At the hybrid DFT (HSE06) level, monoclinic ordered PbSe$_{0.5}$S$_{1.5}$ (Pm) shows a volume of 28.9 Å³ per atom.

At the DFT-LDA level, cubic Hg$_3$PbS$_4$ (P$\bar{4}$3m) shows a volume of 27.0 Å³ per atom.

According to PET-OMat-S (machine-learned potential), monoclinic Ba$_2$Sr$_4$Se$_3$Te$_3$ (C2/m) has a volume of 36.7 Å³ per atom.

At the DFT-LDA level, tetragonal CaCd$_2$ZnTe$_4$ (I$\bar{4}$) shows a volume of 33.4 Å³ per atom.

At the r2SCAN+D3(BJ)-ATM level, tetragonal Ca$_8$Pd$_3$Au (P422) shows a volume of 27.5 Å³ per atom.

According to WC, delafossite YCuO$_2$ (R$\bar{3}$m) (+0.8% biaxial strain in the (0001) plane) has a volume of 15.3 Å³ per atom.

According to PET-OMat-S (machine-learned potential), monoclinic ordered YHf$_{0.75}$Zr$_{0.25}$P (C2/m) has a volume of 20.7 Å³ per atom.

At the hybrid DFT (HSE06) level, rhombohedral Rb$_2$FCl (R$\bar{3}$m) shows a volume of 29.3 Å³ per atom.

According to DFT (r2SCAN), orthorhombic ordered In$_{0.5}$Al$_{0.5}$N (Pmn2$_1$) (+1.6% uniaxial strain along [010]) has a volume of 12.8 Å³ per atom.

Experiment gives CaCd2Sb2 (P-3m1) a volume of 28.44 Å³/atom (diffraction). According to BEEF-vdW, trigonal CaCd$_2$Sb$_2$ (P$\bar{3}$m1) has a volume of 30.3 Å³ per atom.

At the r2SCAN+SOC level, tetragonal Cu$_4$HfTe$_4$ (I$\bar{4}$2m) shows a volume of 24.7 Å³ per atom.

According to DFT (r2SCAN), tetragonal Pt$_2$CoIn (P4/mmm) has a volume of 15.5 Å³ per atom.